{"compound": "Pb4SSe2Te", "space_group": "R3m, No. 160", "system": "under biaxial strain of +1.5% in the (11-20) plane", "method": "r2SCANh", "calculated smallest direct gap [eV]": 1.261, "energy relative to the unstrained cell [meV/atom]": 2.537, "mean in-plane stress, positive in tension [GPa]": 0.869}
{"compound": "IrPTe", "space_group": "Pca2_1, No. 29", "method": "r2SCAN0", "calculated smallest direct gap [eV]": 2.909}
{"compound": "sodium tellurate (Na2TeO4)", "space_group": "I-42m, No. 121", "method": "HSE06", "calculated smallest direct gap [eV]": 4.905}
{"compound": "carbon ditelluride (CTe2)", "space_group": "R-3c, No. 167", "method": "B3LYP", "calculated smallest direct gap [eV]": 2.223}
{"compound": "InAlTe3", "space_group": "P2_1/m, No. 11", "system": "at the lattice parameters of BiAlTe3", "method": "SCAN0", "calculated smallest direct gap [eV]": 2.005}
{"compound": "YAgSeS", "space_group": "P3m1, No. 156", "system": "under biaxial strain of -1% in the (0001) plane", "method": "r2SCANh", "calculated smallest direct gap [eV]": 2.796}
{"compound": "zirconium germanate (ZrGeO4)", "space_group": "I4_1/a, No. 88", "method": "DD-r2SCANH+SOC", "calculated smallest direct gap [eV]": 6.844}
{"compound": "Cd2GeTe4", "space_group": "I-4, No. 82", "method": "r2SCAN", "calculated smallest direct gap [eV]": 0.915}
{"compound": "ScInGaN3", "space_group": "P3m1, No. 156", "system": "under 12 GPa", "method": "LDA", "calculated smallest direct gap [eV]": 1.839}
{"compound": "Mg2AgAlSe4", "space_group": "I-42m", "method": "HISS", "calculated smallest direct gap [eV]": 3.423, "hole mass (harmonic mean over directions) [m_e]": 1.454, "shear modulus (Hill average) [GPa]": 18.98, "Young's modulus (Hill average) [GPa]": 51.02, "elastic constant C11 [GPa]": 71.65, "elastic constant C12 [GPa]": 46.73}
{"compound": "InAl3P4", "space_group": "Amm2, No. 38", "method": "DSH", "calculated smallest direct gap [eV]": 2.285}
{"compound": "InGa4AlSb6", "space_group": "P3m1", "method": "HSE06", "calculated smallest direct gap [eV]": 0.483}
{"compound": "BaSr2Tl3S3Cl3", "space_group": "Cm, No. 8", "system": "under biaxial strain of -2% in the (001) plane", "method": "HSE06", "calculated smallest direct gap [eV]": 3.607}
{"compound": "N", "space_group": "C2/c", "measured": "N2 (Pa-3): optical gap = 8.5 eV (film, 6 K, VUV absorption)", "method": "rev-vdW-DF2", "calculated smallest direct gap [eV]": 7.352}
{"compound": "BiSb3STe5", "space_group": "Pm, No. 6", "system": "+2.4% uniaxial strain parallel to [001]", "method": "HSE06+D3(BJ)", "calculated smallest direct gap [eV]": 0.658}
{"compound": "KBaSrO6I", "space_group": "R3, No. 146", "method": "CAM-B3LYP", "calculated smallest direct gap [eV]": 7.015}
{"compound": "MgZnO2", "space_group": "Pmmn, No. 59", "system": "under biaxial strain of +2% in the (100) plane", "measured": "MgZnO2 (alloy, P63mc): band gap = 4.5 eV (film)", "method": "HSE06", "calculated smallest direct gap [eV]": 4.404}
{"compound": "InAlGa2TeSe3", "space_group": "Cm, No. 8", "method": "mBEEF", "calculated smallest direct gap [eV]": 1.200}
{"compound": "wurtzite gallium phosphide", "space_group": "P6_3mc, No. 186", "system": "under biaxial strain of +1.5% in the (11-20) plane", "measured": "GaP (wurtzite, P63mc): band gap = 2.13 eV (nanostructure, 4 K)", "method": "r2SCAN", "calculated smallest direct gap [eV]": 1.691}
{"compound": "Pb5Ge2S5Se2", "space_group": "R3m, No. 160", "method": "LC-ωPBE+SOC", "calculated smallest direct gap [eV]": 4.220}
{"compound": "LuFCl2", "space_group": "C2/c, No. 15", "system": "under 4 GPa", "method": "DSH", "calculated smallest direct gap [eV]": 7.975}
{"compound": "K2LaTlI6", "space_group": "R3, No. 146", "system": "at the lattice parameters of K2YTlI6", "method": "PBEsol", "remark": "doubtful: two programs disagree under PBEsol", "calculated smallest direct gap [eV]": 2.883}
{"compound": "lithium aluminum telluride (LiAlTe2)", "space_group": "P-3m1, No. 164", "method": "r2SCAN+SOC", "calculated smallest direct gap [eV]": 1.617}
{"compound": "AsSeCl", "space_group": "P6_3mc, No. 186", "method": "HSE06+D3(BJ)", "calculated smallest direct gap [eV]": 1.713}